First-principles data

compound & symmetry & system & theory & result & measured \\
\hline
monoclinic BeCdHgTe3 & Cm, #8 & - & HSE06 & compression modulus 45 GPa & - \\
half-Heusler YNiSb & - & +1.6% biaxial strain parallel to (001), zero out-of-plane strain & PBEsol & E(ε) − E(0) 7.212 meV/atom & - \\
post-perovskite MgGeO3 & Cmcm, #63 & -0.5% (001) biaxial strain & rigid-ion Morse (force field) & mean atomic volume 9.3 Å³ per atom & unstrained MgGeO3 (C2/c): volume = 10.88 Å³/atom (293 K, diffraction) \\
orthorhombic Fe3B & Pnma, #62 & ε = +1.5% along [001], all other strain components zero & r²SCAN & DOS within ~0.4 eV of E_F 0.566 states/eV per atom; electron spin polarization in an energy window around E_F -47.16 %; highest spin moment of any atom 2.588 Bohr magnetons & - \\